[r²SCAN] AgF6KNi (F-43m): ε∞ (r2SCAN) = 2.86
[r²SCAN] AuGdInPd (P4/nmm): crystal density = 11.63 g/cm³, E_coh per atom = 4.25 eV/atom, DOS(EF) = 0.52 per eV per atom
[r²SCAN] GaMnRh (P63/mmc): crystal density = 8.88 g/cm³, decomposition energy (negative if stable) = 3 meV per atom, E_coh per atom = 4.38 eV/atom, DOS(EF) = 0.39 per eV per atom
[GGA-PBE] EuLi2Te2 (P-3m1): calculated band gap Eg = 0.3 eV
[HSEsol] AuCl6GaRb2 (Fm-3m): formation energy = -1.3 eV/atom
[r2SCAN+U+rVV10] Cl4FeTl (I41/a): net spin moment = 0.0 μB per atom
[HSE] KLaTe4Th (I212121): calculated minimum vertical gap between the valence and conduction bands = 1.73 eV
[r²SCAN] Nb2O3Ta (P4/mmm): bulk modulus B = 268 GPa
[GGA-PBE] spinel Cr4CuFeS8: highest magnetic moment on any atom = 3.08 μB, saturation magnetic polarisation Js = 0.34 T, magnitude of the spin polarization at the Fermi level = 60 %, energy by which FM order is favored over the best competing order = -133 meV per magnetic atom [expt.: ordered moment 3.06 μB (powder, for Fe, neutron diffraction); Fe0.5Cu0.5Cr2S4 (alloy, F-43m): saturation moment per atom 0.4571 μB (4 K, SQUID magnetometry)]
[rev-vdW-DF2] BrCl3O (P21): average volume per atom = 26 Å³ per atom
[r2SCAN+U] Au2Cu3Ni2O8 (P-1): net spin moment = 0.1 μB per atom
[r2SCAN+rVV10] LaSbZr (P4/nmm): formation energy = -1.0 eV/atom